{"compound": "CaMnCr4Se8", "space_group": "F-43m", "method": "r2SCAN meta-GGA", "magnetic moment [μB/atom]": 1.21}
{"compound": "Hf2SnS3Se3", "space_group": "P3m1, No. 156", "method": "rVV10", "volume [Å³/atom]": 24.5}
{"compound": "CdHgSTe", "space_group": "Pmm2, No. 25", "system": "+1.6% (001) biaxial strain", "method": "GAM", "volume [Å³/atom]": 33.2}
{"compound": "Sr2FeO2F2", "space_group": "I4/mmm, No. 139", "system": "uniaxial [110] strain of -1.2%", "method": "GGA-PBEsol", "density of states within about 0.2 eV of the Fermi level [states/eV per atom]": 0.329, "spin polarisation near the Fermi level [%]": -71.07, "largest spin moment on one atom [μB]": 2.650, "energy relative to the unstrained cell [meV/atom]": 1.088, "uniaxial stress, positive in tension [GPa]": -1.885}
{"compound": "ScSbSe", "space_group": "I4/mmm, No. 139", "method": "PET-OMat-S (machine-learned potential)", "elastic constant C44 [GPa]": 19.32, "Poisson's ratio (Hill average)": 0.297, "longitudinal speed of sound in a polycrystal [km/s]": 4.407, "transverse speed of sound in a polycrystal [km/s]": 2.370, "elastic Debye temperature [K]": 275.0}
{"compound": "Mg2Y3Hf", "space_group": "P4/mmm, No. 123", "method": "HSE06 hybrid DFT", "remark": "without LO-TO splitting", "highest zone-center phonon [cm-1]": 225}
{"compound": "chalcopyrite MgSiAs2", "space_group": "I-42d", "system": "+0.8% biaxial strain in the (100) plane", "method": "GGA-PBEsol", "lowest optical phonon at the zone centre (negative if imaginary) [cm⁻¹]": 71.29, "mean lattice thermal conductivity at 300 K [W/(m K)]": 12.30, "lattice thermal conductivity across the c axis at 300 K [W/(m K)]": 12.40, "lattice thermal conductivity along the c axis at 300 K [W/(m K)]": 12.11, "mean lattice thermal conductivity at 300 K with a single isotope of each element [W/(m K)]": 12.43}
{"compound": "BaCu4P2", "space_group": "R-3m, No. 166", "method": "MACE-MPA-0 (machine-learned potential)", "remark": "without LO-TO splitting", "highest zone-center phonon [cm-1]": 265}
{"compound": "Ga3AlAs2P2", "space_group": "Cmm2, No. 35", "method": "HSE06 hybrid DFT", "computed smallest direct gap [eV]": 1.939}
{"compound": "Zr4AlC2As", "space_group": "P-6m2, No. 187", "system": "in the unit cell of Zr4SnC2As", "method": "HSE03", "computed band gap [eV]": 0.00}
{"compound": "HgZn3S3Te", "space_group": "R3m, No. 160", "system": "uniaxial [1-100] strain of -1.6%", "method": "Stillinger-Weber (force field)", "volume [Å³/atom]": 22.9}
{"compound": "AgAlTe2", "space_group": "Pmn21", "method": "DFT-LDA", "formation energy [eV/atom]": -0.22}
{"compound": "NaMgAs", "space_group": "P4/nmm, No. 129", "method": "GGA-PBEsol", "mean lattice thermal conductivity at 300 K [W/(m K)]": 2.448, "lattice thermal conductivity across the c axis at 300 K [W/(m K)]": 2.885, "lattice thermal conductivity along the c axis at 300 K [W/(m K)]": 1.574, "mean lattice thermal conductivity at 300 K with a single isotope of each element [W/(m K)]": 2.498}
{"compound": "GeSiC2", "space_group": "R3m, No. 160", "method": "GGA-PBEsol", "shear modulus (Hill average) [GPa]": 167.4, "Young's modulus (Hill average) [GPa]": 394.1, "elastic constant C11 [GPa]": 458.2, "elastic constant C12 [GPa]": 92.98, "elastic constant C13 [GPa]": 58.84}
{"compound": "BaLa3Zn2", "space_group": "P4mm", "method": "r2SCAN meta-GGA", "lowest optical phonon at the zone centre (negative if imaginary) [cm⁻¹]": 33.08}
{"compound": "ZrNb3C4", "space_group": "Pmmm, No. 47", "method": "PET-OMat-S (machine-learned potential)", "lowest optical phonon at the zone centre (negative if imaginary) [cm⁻¹]": 92.10}
{"compound": "LiCu2VSe2S2", "space_group": "P2", "method": "DFT-LDA", "formation energy [eV/atom]": -0.74}
{"compound": "In3B4P6As", "space_group": "R3m", "method": "PET-OMat-S (machine-learned potential)", "volume [Å³/atom]": 17.5}
{"compound": "MgRh5", "space_group": "R32, No. 155", "system": "-2.4% (0001) biaxial strain", "method": "PET-OMat-S (machine-learned potential)", "remark": "without LO-TO splitting", "highest zone-center phonon [cm-1]": 336}
{"compound": "TiGe2", "space_group": "P6222", "method": "SevenNet-l3i5 (machine-learned potential)", "remark": "without LO-TO splitting", "highest zone-center phonon [cm-1]": 279}
{"compound": "Hg5S4Te", "space_group": "R3m, No. 160", "method": "DFT-LDA", "remark": "doubtful: it includes the strain energy of another functional's geometry", "formation energy [eV/atom]": -0.17}
{"compound": "Ru8Ga", "space_group": "I4/mmm, No. 139", "method": "SevenNet-l3i5 (machine-learned potential)", "formation energy [eV/atom]": 0.04}
{"compound": "Zr4MgSiC2", "space_group": "P-6m2", "method": "GGA-PBEsol", "density of states within about 0.2 eV of the Fermi level [states/eV per atom]": 0.591}
{"compound": "ZrSn3Se8", "space_group": "R-3m, No. 166", "method": "MACE-MPA-0 (machine-learned potential)", "remark": "doubtful: it includes the strain energy of another functional's geometry", "formation energy [eV/atom]": -0.56}
{"compound": "GeSi3", "space_group": "P-4m2", "system": "at 6 GPa", "method": "PET-MAD-S 1.6 (machine-learned potential)", "volume [Å³/atom]": 19.5}
{"compound": "SnPbGe2", "space_group": "Pmc21, No. 26", "system": "+1.6% (001) biaxial strain", "method": "r2SCAN meta-GGA", "computed band gap [eV]": 0.00}
{"compound": "Al3NP2", "space_group": "P63mc, No. 186", "system": "at a pressure of 2.5 GPa", "method": "r2SCAN meta-GGA", "lowest optical phonon at the zone centre (negative if imaginary) [cm⁻¹]": 62.64}
{"compound": "Pd5Ge", "space_group": "C2/m, No. 12", "method": "HSE06 hybrid DFT", "volume [Å³/atom]": 14.9}
{"compound": "4H-SiC", "space_group": "P63mc, No. 186", "system": "-3.6% (0001) biaxial strain", "experimental value": "unstrained SiC (R3m): volume = 10.36 Å³/atom (diffraction)", "method": "PBEsol+D3(BJ)", "volume [Å³/atom]": 9.6}
{"compound": "Y3Si2N3O4", "space_group": "I-4m2, No. 119", "method": "MACE-MPA-0 (machine-learned potential)", "elastic constant C44 [GPa]": 145.1, "Poisson's ratio (Hill average)": 0.242, "longitudinal speed of sound in a polycrystal [km/s]": 8.277, "transverse speed of sound in a polycrystal [km/s]": 4.826, "elastic Debye temperature [K]": 722.6}
{"compound": "Co4Zn", "space_group": "I4/m", "system": "at 8 GPa", "method": "r2SCAN meta-GGA", "lowest optical phonon at the zone centre (negative if imaginary) [cm⁻¹]": 201.9}
{"compound": "W6GeSi", "space_group": "Pm-3, No. 200", "method": "GGA-PBEsol", "bulk modulus [GPa]": 290}